Computed values

rVV10 gives α-N (Pa-3, No. 205) (at 4.5 GPa) a volume of 14 Å³ per atom.
DFT-PBEsol predicts that SrCaO2 (R-3m, No. 166) (-4.5% biaxial strain in the (11-20) plane) has a volume of 14 Å³ per atom.
DFT-HSE06 gives BaSr2NiO4 (C2/c) (at 2.5 GPa) a volume of 16 Å³ per atom.
DFT-PBEsol predicts that HfPdAgZn (F-43m, No. 216) has a volume of 16 Å³ per atom.
SevenNet-l3i5 (machine-learned potential) predicts that ThOsH6 (R-3m, No. 166) (at 6 GPa) has a volume of 8 Å³ per atom.
DFT-PBEsol predicts that ZnO (I4/m) has a volume of 14 Å³ per atom. In experiments on ZnO (P63mc), the volume is 11.90 Å³/atom (293 K, diffraction).
PET-OMat-S (machine-learned potential) gives Be2CuAlTe4 (I-42m) (at 3 GPa) a volume of 24 Å³ per atom.
DFT-HSE06 predicts that Si (C2/m, No. 12) has a volume of 21 Å³ per atom. When Si (Fd-3m) is measured, the volume is 20.02 Å³/atom (diffraction).
DFT-r2SCAN gives YTiIr2 (P4/mmm, No. 123) a volume of 17 Å³ per atom.
DFT-r2SCAN predicts that Na2BaSrAs2 (P-4m2) has a volume of 33 Å³ per atom.
DFT-r2SCAN predicts that ZrTiNi2Ge2 (R3m, No. 160) has a volume of 16 Å³ per atom.
r2SCAN+SOC gives Zr4RhGa (I422, No. 97) a volume of 20 Å³ per atom.